Computed values

Q: What does HSE12 give for Sc₂CuLiS₄ [I-42m]?
A: The calculated band gap is 3.28 eV.

Task: estimate the HSE06 result for BaCaIr2Ge6 [Amm2].
Answer: formation energy -0.55 eV/atom

Task: estimate the r2SCAN result for Sc4Nb4SnGe3 [I4mm] (remark: doubtful: the cell and its end members may not have kept one structure).
Answer: energy of mixing from ScNbGe and ScNbSn in the P4/nmm structure 16.91 meV/atom

Task: estimate the r2SCAN result for sinoite (disilicon dinitride oxide) (+1.6% biaxial strain in the (100) plane, other dimensions held).
Answer: mean distance to the nearest neighbour 1.671 Å, shortest distance from Si to its first shell of neighbours 1.627 Å and longest distance from Si to its first shell of neighbours 1.743 Å

Q: What does PBEsol give for ordered Hf₀.₅Zr₀.₅MoSi [I4mm]?
A: The volume is 16.6 Å³/atom.

Q: What does LDA+SOC give for Sr2PtH4 [I4/mmm]?
A: The formation energy is -0.71 eV/atom.

Q: What does PBEsol give for Zn₂PCl₂ [C2/m]?
A: The formation energy is -0.72 eV/atom.

Task: estimate the PET-MAD-S 1.6 (machine-learned potential) result for ordered KLiS₀.₅Se₀.₅ [P4mm] (remark: without LO-TO splitting).
Answer: highest zone-center phonon frequency 380 cm-1

Task: estimate the MS0 result for OsCaBaO₆ [P3].
Answer: energy of mixing from Ca2OsO6 and Ba2OsO6 in the P-3 structure 34.73 meV/atom

Task: estimate the PET-OMAD-S (machine-learned potential) result for MgZnSe2 [I-42d].
Answer: bulk modulus 53 GPa

Task: estimate the SevenNet-l3i5 (machine-learned potential) result for InFe₂MoN [P4/mmm].
Answer: volume 12.4 Å³/atom

Q: What does PBEsol give for BiTeF [P6₃mc] (-1% biaxial strain in the (0001) plane)?
A: The energy relative to the unstrained cell is 1.285 meV/atom and the mean in-plane stress, positive in tension is -0.792 GPa.

Task: estimate the SCAN+rVV10 result for Al₈AsN₇ [F-43m].
Answer: volume 11.6 Å³/atom

Q: What does PET-OMat-S (machine-learned potential) give for GeSi₆C [P3m1]?
A: The formation energy is 0.28 eV/atom.

Q: What does r2SCAN give for ScFrO₂ [P6₃/mmc]?
A: The hole mass (harmonic mean over directions) is 0.894 m_e.

Q: What does WC give for CrRh4 [I4/m] (+1% uniaxial strain along [100], other dimensions held)?
A: The density of states within about 0.2 eV of the Fermi level is 1.078 states/eV per atom, the spin polarisation near the Fermi level is 21.82 % and the largest spin moment on one atom is 2.288 μB.

Q: What does r²SCAN+SOC give for ordered TiTa₀.₅Nb₀.₅Cu₄ [C2/m] (+2% biaxial strain in the (010) plane, other dimensions held)?
A: The calculated band gap is 0.00 eV.

Task: estimate the HSE06 result for Sn2Cd2SeTe3 [R3m].
Answer: calculated band gap 0.00 eV

Q: What does HISS+SOC give for HgTi₂Cl₄ [C2/m] (at 1 GPa)?
A: The calculated smallest direct gap is 0.967 eV.

Q: What does PET-MAD-S 1.6+D3(BJ) (machine-learned potential) give for orthorhombic SiS2 [Ibam] (+1.5% uniaxial strain along [100])?
A: The lowest optical phonon at the zone centre (negative if imaginary) is 73.06 cm⁻¹.

Task: estimate the SevenNet-l3i5+D3(BJ) (machine-learned potential) result for ordered Sc₀.₈₇₅In₀.₁₂₅N [I4/mmm] (remark: without LO-TO splitting).
Answer: highest zone-center phonon frequency 627 cm-1

Task: estimate the r2SCAN result for digallium pentatelluride (Ga₂Te₅) [I4/m] (-2.4% uniaxial strain along [001]).
Answer: static dielectric constant 21.4

Task: estimate the r²SCANh result for Ag₂KFrTe₂ [P-3m1].
Answer: calculated smallest direct gap 1.379 eV

Task: estimate the r2SCAN result for Zr₂N₂Te [P6₃/mmc] (+2% biaxial strain in the (0001) plane).
Answer: lattice constant a 3.779 Å, lattice constant c 13.87 Å, density 6.543 g/cm³, mean distance to the nearest neighbour 2.323 Å, shortest distance from N to its first shell of neighbours 2.127 Å and longest distance from N to its first shell of neighbours 2.216 Å

Q: What does BEEF-vdW give for InAg₂Au₃ [P-6m2] (+2.25% shear strain between [11-20] and [0001])?
A: The density of states within about 0.2 eV of the Fermi level is 0.292 states/eV per atom, the energy relative to the unstrained cell is 0.708 meV/atom and the shear stress is 0.466 GPa.

Experiment gives CaTiO3 (Pnma) a = 5.44, b = 7.639, c = 5.38 Å (diffraction, on the paper's own axes) and a density of 4.0439 g/cm³ (perovskite, orthorhombic (Pcmn), 298 K, X-ray diffraction).
Q: What does PBEsol give for orthorhombic calcium titanium trioxide?
A: The lattice constant a is 5.437 Å, the lattice constant b is 7.592 Å, the lattice constant c is 5.336 Å, the density is 4.099 g/cm³ and the mean distance to the nearest neighbour is 2.024 Å.

Task: estimate the HSE06 result for Cu2ScInS3Te [P1].
Answer: hole mass (harmonic mean over directions) 0.498 m_e

Task: estimate the SevenNet-0 (machine-learned potential) result for AlGeP [R3m].
Answer: lowest optical phonon at the zone centre (negative if imaginary) 65.44 cm⁻¹

Task: estimate the HSE06 result for Sn₂CdBeSb₄ [I-4].
Answer: calculated band gap 0.53 eV

Q: What does HSEsol give for Ga₂Rh₃V [P4/mmm] (remark: without LO-TO splitting)?
A: The highest zone-center phonon frequency is 315 cm-1.

Q: What does PBEsol give for NiTiGe [P4/nmm]?
A: The elastic constant C33 is 320.1 GPa, the elastic constant C44 is 72.58 GPa, the Drude plasma energy (mean over directions) is 2.046 eV, the Drude plasma energy (in the basal plane) is 2.071 eV, the Drude plasma energy (along c) is 1.995 eV and the resistivity times mean free path, ρλ (mean over directions) is 28.32 10⁻¹⁶ Ω m².

Task: estimate the PBEsol+DMFT result for Mn₃CrHf₂ [R-3m].
Answer: largest lasting moment of a d shell in the paramagnet 1.152 μB, largest instantaneous moment of a d shell 2.388 μB and mass enhancement of the quasiparticles 2.201